Calculations on Na2ZnF6 (Fm-3m) with DFT (r2SCAN) yield a volume of 12.2 Å³ per atom.
Calculations on Ag₃InO₈P₂ (C2/m, No. 12) with DFT (r2SCAN) yield a net moment of 0.00 μB per atom.
With DFT (r2SCAN), we obtain for B₂N₂Ta₃Ti (Pmmn, No. 59) a volume of 10.7 Å³ per atom.
With DFT (r2SCAN), we obtain for NbO₃Rb (P6₃/mmc, No. 194) an energy of formation of -2.64 eV per atom.
Calculations on AgCs₂KO₂ (Pnnm, No. 58) with r2SCAN+rVV10 yield a net moment of 0.00 μB per atom.
With r2SCAN+U, we obtain for Na₂O₇V₃ (P-3, No. 147) a density of 3.18 g/cm³.
Calculations on Co₄MgP₂ (P4₂/mnm, No. 136) with DFT (r2SCAN) yield an energy of formation of -0.38 eV per atom.
With r2SCAN+rVV10, we obtain for LaNaSb₂ (P6₃/mmc, No. 194) a calculated band gap of 0.00 eV.
Calculations on Co3F10 (P-1) with r2SCAN+U yield an energy of formation of -1.96 eV per atom.
With DD-r2SCANH with spin-orbit coupling, we obtain for BrF₄Na (I4/mcm, No. 140) a calculated band gap of 7.43 eV.
With DFT (r2SCAN), we obtain for As₃La₃Sb₂Sc (P6₃/mcm, No. 193) an energy of formation of -1.43 eV per atom.
With PBEsol+U+V (U and V by linear response), we obtain for Ag₂F₆Xe (Cmce, No. 64) (element: Ag) a band gap by PBEsol+U+V of 2.55 eV.
With DFT-PBE, we obtain for XA-type CoFe₂Si a largest atomic moment of 2.64 μB, a magnetisation of 1.31 T, a size of the spin polarisation at Fermi level of 70 % and a lead of parallel spins over the best other order of 121 meV per magnetic atom. Experiment gives it a saturation moment per atom of 1.22 μB (polycrystal, 5 K, SQUID magnetometry at 5 T).
With DFT (r2SCAN), we obtain for CoN₂Y (I-42d, No. 122) a volume of 11.9 Å³ per atom.
Calculations on LiN₃Zn₄ (Cm, No. 8) with DFT (r2SCAN) yield a density of 5.87 g/cm³, a cohesive energy of 2.86 eV/atom and a states at Fermi level of 0.002 per eV per atom.
Calculations on MoNiP₈ (P-31c, No. 163) with DFT-PBE yield an energy of formation of -0.32 eV per atom.
Calculations on BiITe (P3m1, No. 156) with vdW-DF-cx yield a volume of 37.3 Å³ per atom.
With DFT-PBE, we obtain for Nb2CO (R-3m) a shear modulus of 96 GPa and a Young's modulus of 254 GPa.
With r2SCAN+rVV10, we obtain for CoS2 (Pa-3) a largest atomic moment of 1.04 μB, a magnetisation of 0.28 T, a size of the spin polarisation at Fermi level of 100 % and a lead of parallel spins over the best other order of 49 meV per magnetic atom. As measured, CoS2 (Pa-3) has an ordered moment of 0.9 μB (pyrite, for Co, 2 K) and a saturation moment per atom of 0.2933 μB (single crystal, 4.2 K, magnetization).
With DFT (r2SCAN), we obtain for As₃Cu₆Na (Cm, No. 8) a volume of 16.9 Å³ per atom.
Calculations on La₂Os₇ (R-3m, No. 166) (without spin polarization) with DFT (r2SCAN) yield a volume of 18.2 Å³ per atom.
Calculations on F₁₂LuSb₃ (Cm, No. 8) with r2SCAN+D3 yield an energy of formation of -2.92 eV per atom.
Calculations on As₂BiI₃Te₃ (R3, No. 146) with r2SCAN+rVV10 yield a net moment of 0.00 μB per atom.
With hybrid DFT (HSE06), we obtain for K₂O₆TcW (P4/mmm, No. 123) a volume of 12.0 Å³ per atom.